With r²SCAN, we obtain for RbAuCd4As2 [R-3m] a total magnetic moment per atom of 0.00 μ_B/atom.
With HSE06+D3, we obtain for LuTeI [Pmmn, #59] a computed min. direct gap of 1.84 eV, a density ρ of 6.91 g/cm3 and a decomposition energy (negative if stable) of 7 meV/atom.
Calculations on the barium gallium telluride BaGa2Te4 [Cccm, #66] with r²SCAN+rVV10 (remark: without LO-TO splitting) yield a highest-frequency Γ mode without LO–TO splitting of 237 cm⁻¹.
Calculations on YPb2SbO6 [R3, #146] with HSE06 yield a computed min. direct gap of 4.11 eV.
With r²SCAN+rVV10, we obtain for CdHgSiTe4 [Pc, #7] a decomposition energy (negative if stable) of 2 meV/atom.
With HSE06, we obtain for the rubidium potassium scandium bromide Rb2KScBr6 [Fm-3m, #225] a computed min. direct gap of 4.69 eV.
With Boltzmann equation in r²SCAN, we obtain for layered RhLiO2 [R-3m, #166] (temperature: 300) a lattice thermal conductivity (κxx + κyy + κzz)/3 at 300 K in r2SCAN of 6.4 W/m·K, a smallest eigenvalue of the κL tensor at 300 K (r2SCAN-BTE) of 2.86 W/m·K, a lattice thermal conductivity anisotropy ratio κ_max/κ_min at 300 K (BTE, r2SCAN) of 2.86, a mean ratio of phonon line width to phonon frequency at 300 K (DFT-BTE, r2SCAN) of 6.3 % and a relative coherence contribution to the lattice thermal conductivity at 300 K (BTE, r2SCAN) of 5 %.
Calculations on BiH3F6 [Pm-3, #200] with HSE06 yield a computed min. direct gap of 7.34 eV, a density ρ of 5.67 g/cm3 and a decomposition energy (negative if stable) of 75 meV/atom.
Calculations on the rubidium lead oxide Rb2Pb2O3 [I213, #199] with r²SCAN yield a volume of 24.1 Å³ per atom.
With r²SCAN, we obtain for the calcium iron zinc arsenide CaFeZnAs2 [P21/c, #14] a density ρ of 5.10 g/cm3 and a cohesive energy Ec of 3.45 eV per atom.
Calculations on the hafnium zirconium nitride Hf3ZrN4 [Pm-3m, #221] with r²SCAN yield a density ρ of 12.11 g/cm3, a cohesive energy Ec of 7.38 eV per atom and a density of states at the Fermi energy of 0.31 per eV per atom.
Calculations on the Zr-Rh-Bi compound ZrRhBi [F-43m, #216] with r²SCAN+D4 yield an effective mass of electrons of 1.31 m₀.
Calculations on the Ra-Cu-Hg compound Ra2CuHg [R3m, #160] with r²SCAN yield a total magnetic moment per atom of 0.00 μ_B/atom.
With r²SCAN+rVV10, we obtain for the sodium lead lanthanum chloride NaPbLaCl6 [P3, #143] (remark: without LO-TO splitting) a highest-frequency Γ mode without LO–TO splitting of 241 cm⁻¹.
With r²SCAN, we obtain for cadmium tetraiodomercurate [Pban, #50] a largest principal effective mass of holes of 1.40 m₀, an energy separation to the next band at the valence band maximum of 0.00 eV, a minimum CB to CB+1 separation ΔE_min around the CBM of 0.72 eV, a minimum splitting between the top two valence bands near the VBM of 0.00 eV, an energy separation between the CBM and the opposite-spin conduction band edge of 0.00 eV and a magnitude of the exchange splitting of the valence band edge of 0.00 eV.
With r²SCAN, we obtain for magnesium pyrovanadate [C2/m, #12] (remark: without LO-TO splitting) a highest-frequency Γ mode without LO–TO splitting of 932 cm⁻¹.
Calculations on PtPb [P63/mmc] with linear response in r²SCAN yield an EPC constant λ calculated with r2SCAN of 0.74.
Calculations on CaLaHg4 [P6/mmm] with isotropic Eliashberg theory in PBEsol yield an isotropic Eliashberg Tc of 0.7 K.
Calculations on Pb2BrCl3 [R3m, #160] with r²SCAN+rVV10 yield a density ρ of 5.67 g/cm3, a decomposition energy (negative if stable) of 52 meV/atom and a cohesive energy Ec of 3.26 eV per atom.
With r²SCAN+rVV10, for the best-conducting or the mean polarisation, we obtain for Ag5BrF4 [R-3m, #166] an interband onset energy (interband ε₂ = 1, best-conducting or average polarisation) of 1.78 eV.
Calculations on NaCl-type silver(I) fluoride with r²SCAN yield a volume of 14.9 Å³ per atom. When it is measured, the volume is 14.89 Å³/atom (diffraction).
With an optimally tuned hybrid, we obtain for lithium oxide [Fm-3m, #225] a computed E_gap of 8.40 eV. As measured, it has an optical gap of 6.6 eV (optical absorption).
With r²SCAN+rVV10, we obtain for the strontium telluride SrTe2 [P4/nmm, #129] a volume of 33.2 Å³ per atom.
Calculations on the Li-Zr-Pd-Tl compound LiZrPdTl [F-43m, #216] (start: r²SCAN) with GW (G0W0@r²SCAN) yield a computed E_gap of 0.78 eV.
With r²SCAN, we obtain for the cesium yttrium oxide CsYO2 [P63/mmc, #194] a computed min. direct gap of 3.55 eV.
With PBEsol, we obtain for the Yb-Mg compound Yb3Mg [Pm-3m, #221] a thermal pressure coefficient at 300 K (PBEsol) of 1.37 MPa/K and a magnitude of the PBEsol isochoric thermal pressure coefficient γV at 300 K of 1.37 MPa/K.
With HSE06, we obtain for Ba2PI [R-3m, #166] a computed min. direct gap of 1.98 eV.
With r²SCAN+rVV10, for the best-conducting or the mean polarisation, we obtain for TaNI [Pmmn, #59] a lowest plasmon energy (best-conducting or mean polarization) of 2.49 eV.
With PBEsol, we obtain for the Mg-Pd-Pt compound Mg2PdPt [P4/mmm, #123] a resistivity of a square wire of width 8 nm at 300 K of 10.7 micro-ohm cm.
Calculations on the Li-Sc-Ir compound LiSc2Ir [P4/mmm, #123] with r²SCAN yield a heat of formation of -0.56 eV per atom.
With r²SCAN, we obtain for sulvanite VCu3S4 [P-43m, #215] a high-frequency dielectric constant of 6.83, a frequency of the lowest Γ-point optical mode of 93 cm⁻¹ and a highest Γ-point phonon frequency including LO–TO splitting of 460 cm⁻¹.
With r²SCAN, we obtain for the lanthanum antimonide La3Sb [Cmcm, #63] a computed E_gap of 0.00 eV.